Formula; Symmetry; Functional; Result; experimental value
monoclinic NaInSnCl₄; P2₁/m; r2SCAN+rVV10; "mean Bader charge (Na) 0.88 e; mean Bader charge (In) 0.78 e; mean Bader charge (Sn) 1.25 e; mean Bader charge (Cl) -0.73 e"; -
tetragonal Ga₂Se₂S; I4₁md; r2SCAN+rVV10; formation energy -0.7 eV per atom; -
tetragonal Cu₂PdSiTe₄; I-42m; r2SCAN+rVV10; "absorption of a small sphere in water (400 to 700 nm) 13 μm²/μm³; absorption of a small sphere in water (700 to 1350 nm) 15 μm²/μm³"; -
Mg4Co2In5; P2/m; r2SCAN meta-GGA; "electrons per atom (filled shells, Co 3d) 8.0; band centre from the Fermi level (filled shells, Co 3d) -2.06 eV; electrons per atom (filled shells, In 5s) 1.4; band centre from the Fermi level (filled shells, In 5s) -5.38 eV; electrons per atom (filled shells, In 5p) 2.5; band centre from the Fermi level (filled shells, In 5p) -3.13 eV"; -
tetragonal MgZr₂Ir₂; P4/mbm; r2SCAN meta-GGA; calculated band gap 0.0 eV; -
tetragonal CrPdAl₂; P4/mmm; r2SCAN meta-GGA; "field gradient Vzz (Cr) -2.54 ×10²¹ V/m²; field gradient's asymmetry (Cr) 0.00; quadrupole coupling size (Cr) 9.23 MHz; highest NQR line (Cr) 4.61 MHz; field gradient Vzz (Pd) 4.45 ×10²¹ V/m²; field gradient's asymmetry (Pd) 0.00"; -
rhombohedral BaNiRh₂; R-3m; r2SCAN meta-GGA; "plasma frequency 2.83 eV; rms Fermi velocity 3.02 ×10⁵ m/s; resistivity times mean free path 21.8 ×10⁻¹⁶ Ω m²; lowest plasma frequency 0.41 eV; highest plasma frequency 3.45 eV; resistivity times mean free path along best axis 14.6 ×10⁻¹⁶ Ω m²"; -
CaF2; Pnma; HSE06 hybrid DFT; "calculated least direct gap 10.02 eV; calculated band gap with spin-orbit coupling 10.01 eV"; CaF2 (Fm-3m): smallest direct gap 12.1 eV (far-UV reflectance), band gap 12.0 eV (approximate value)